Ti3O5(OH)2 (space group C2/m) by r²SCAN => ΔE_f -2.69 eV/atom
TmPt3 (space group Pm-3m) by MACE-MPA-0 (a learned potential that was trained on PBE), at its own relaxed structure and not DFT's => ΔE_f -1.08 eV/atom [measured: formation enthalpy = -364 kJ/mol, or -0.944 eV per atom (give or take 0.022, by direct synthesis calorimetry)]